First-principles data

crystal & symmetry & theory & remark & result & experiment \\
\hline
ternary skutterudite Ge₃Ir₂Se₃ & - & r2SCAN meta-GGA & - & E_f -0.52 eV/atom & - \\
GeHfTi & I4/mmm & r2SCAN meta-GGA & - & largest on-site spin moment (sphere-integrated) 0.71 μB & - \\
Mg₂SeTe & I4̄2d & HSE06 hybrid DFT & - & calculated band gap E_g 3.27 eV & - \\
BCu₂InSe₄ & I4̄ & r2SCAN meta-GGA & - & principal component of the electric field gradient at the indium site -3.02 ×10²¹ V/m²; η_Q(In) 0.00; size of the In NMR quadrupolar coupling C_Q 56.5 MHz; highest zero-field quadrupole resonance frequency of the In nuclei 9.41 MHz; principal component of the electric field gradient at the boron site 0.008 ×10²¹ V/m²; η_Q(B) 0.00 & - \\
As₃La₆Se₂Te & C2/m & r2SCAN+rVV10 & - & unscreened plasma frequency 3.70 eV; Fermi velocity v_F (rms) 6.17 ×10⁵ m/s; ρλ 23.2 ×10⁻¹⁶ Ω m²; ω_p,min 3.55 eV; largest principal plasma frequency 3.86 eV; ρ_0λ along the best axis 21.9 ×10⁻¹⁶ Ω m² & - \\
Sr11In7 & Fm-3m & r2SCAN meta-GGA & - & E_f -0.46 eV/atom & - \\
AuPt₃Sc₂Si₄ & P4̄m2 & r2SCAN meta-GGA & - & C_abs/V of a small sphere in water (400–700 nm) 15 μm²/μm³; C_abs/V of a small sphere in water (700–1350 nm) 8.2 μm²/μm³ & - \\
Ge₆N₁₁Y₃ & P4bm & r2SCAN shifted to the HSE06 gap & - & refractive index perpendicular to the c axis at 589 nm 2.30; index of refraction for c-polarized light (589 nm) 2.29 & - \\
Sc5Mg4Ag & P4/mmm & r2SCAN meta-GGA & metallic, and in good metals electrons carry most of the heat & Pugh's ductility index (B/G) 1.78; speed of sound (longitudinal) 5.58 km/s; transverse speed of sound 3.16 km/s; Debye sound velocity v_D 3.52 km/s; θ_Debye 371 K; minimum lattice contribution to the thermal conductivity 0.83 W/m-K & - \\
La₂PdSn₃ & Pmm2 & r2SCAN meta-GGA & - & principal component of the electric field gradient at the palladium site 10.3 ×10²¹ V/m²; η_Q(Pd) 0.58; size of the Pd NMR quadrupolar coupling C_Q 165 MHz; highest zero-field quadrupole resonance frequency of the Pd nuclei 46.9 MHz & - \\
CaMo6Te8 & R-3 & r2SCAN+rVV10 & - & reflectivity at 450 nm 45 %; reflectivity at 550 nm 41 %; reflectivity at 633 nm 44 %; reflectivity at 650 nm 43 % & - \\
Al₉ErFe₄Si₆ & P4₂/nmc & r2SCAN meta-GGA & - & V/N 13.9 A^3/atom & volume 14.26 Å³/atom (298 K, diffraction) \\
Si₃TiV₄ & I4/mcm & r2SCAN + SOC & - & anisotropy constant K 0.10 MJ/m³; magnetocrystalline anisotropy energy 0.017 meV per magnetic atom & - \\
ScPt6In & P4/mmm & r2SCAN meta-GGA & - & nearest-neighbour Pt–Pt distance 2.80 Å; Sc–Pt nearest-neighbor distance 2.80 Å; Pt–In nearest-neighbor distance 2.83 Å & - \\
BH₁₂LiN₄ & Pca2₁ & r2SCAN+rVV10 & - & valence-band separation E_v1 − E_v2 0.00 eV & - \\
AuCrSe₄ & P2/m & r2SCAN meta-GGA & - & Pugh's ductility index (B/G) 1.43; speed of sound (longitudinal) 3.49 km/s; transverse speed of sound 2.10 km/s; Debye sound velocity v_D 2.33 km/s; θ_Debye 245 K; minimum lattice contribution to the thermal conductivity 0.53 W/m-K & - \\
Ga5Al7 & C2/m & r2SCAN meta-GGA & - & ρ × λ (worst axis) 7.09 ×10⁻¹⁶ Ω m² & - \\
Ba2Sr3Al5Ge & P-6m2 & r2SCAN meta-GGA & - & V/N 29.3 A^3/atom & - \\
Sc2Ir5GaB2 & P4/mbm & r2SCAN meta-GGA & - & bare intraband plasma frequency ħω_p 1.84 eV; minimum unscreened plasma energy over polarizations 0.78 eV; energy of the lowest plasmon mode 22.57 eV; α_s (opaque sample) 50 %; visible light transmission (VLT) through a 10 nm film 21 %; hyperbolic window width 0.54 eV & - \\
CrF₆Pd & R3̄ & r2SCAN+U shifted to the HSE06 gap & - & refractive index perpendicular to the c axis at 589 nm 2.15; index of refraction for c-polarized light (589 nm) 2.24 & - \\
InNaTe₂ & I4/mcm & r2SCAN+rVV10 & - & E_f -0.73 eV/atom & - \\
Co₂In₅Mg & P4₂/m & r2SCAN meta-GGA & - & size of the Co NMR quadrupolar coupling C_Q 15.4 MHz; highest zero-field quadrupole resonance frequency of the Co nuclei 2.96 MHz & - \\
AlPd₂Zn₃ & C2/c & r2SCAN meta-GGA & - & reflectivity at 450 nm 51 %; reflectivity at 550 nm 56 %; reflectivity at 633 nm 63 %; reflectivity at 650 nm 65 % & - \\
In₃SnZn & P2₁/c & r2SCAN meta-GGA & - & Sn 5s orbital occupancy per atom 1.5; normalized first moment of the occupied Sn 5s projected density of states about E_F -6.79 eV; Sn 5p orbital occupancy per atom 2.5; normalized first moment of the occupied Sn 5p projected density of states about E_F -3.01 eV & - \\
Rb₄S₁₂SrU₃ & Im3̄m & r2SCAN+rVV10 & - & convex hull distance ΔE_hull 76 meV atom⁻¹; cohesion energy 4.54 eV/atom; volumetric mass density 4.43 g/cm^3; formation enthalpy with spin-orbit coupling -1.549 eV/atom & - \\
Bi₂CeRb₃Se₆ & C2/m & r2SCAN+rVV10 & - & spontaneous magnetization 0.030 T & - \\
Al₃Ge₂Ni₅ & Cmcm & r2SCAN meta-GGA & - & ε_2^inter(3 eV) 11; ε_2^inter(5 eV) 13 & - \\
Ca3N2 & R-3c & r2SCAN meta-GGA & - & electron effective mass m* 0.31 m_e & - \\
In₅Sb & Amm2 & r2SCAN meta-GGA & - & bare intraband plasma frequency ħω_p 6.49 eV; minimum unscreened plasma energy over polarizations 5.45 eV; energy of the lowest plasmon mode 11.74 eV; plasmonic FOM (−Re ε/Im ε) at 633 nm 1.3; α_s (opaque sample) 17 %; visible light transmission (VLT) through a 10 nm film 14 % & - \\
AlSn₃V₁₂ & Pmmm & r2SCAN meta-GGA & - & Sn 5p orbital occupancy per atom 3.3; normalized first moment of the occupied Sn 5p projected density of states about E_F -3.42 eV & - \\
B₂EuF₁₀H & P2₁/m & r2SCAN meta-GGA & - & mean Bader basin volume V_Bader of Eu 14.0 Å3; mean Bader basin volume V_Bader of B 1.0 Å3; mean Bader basin volume V_Bader of H 0.9 Å3; mean Bader basin volume V_Bader of F 14.5 Å3 & - \\
Ba₂GaMg & Cmcm & r2SCAN meta-GGA & - & ρ × λ (worst axis) 74.5 ×10⁻¹⁶ Ω m²; current spin polarization 31 % & - \\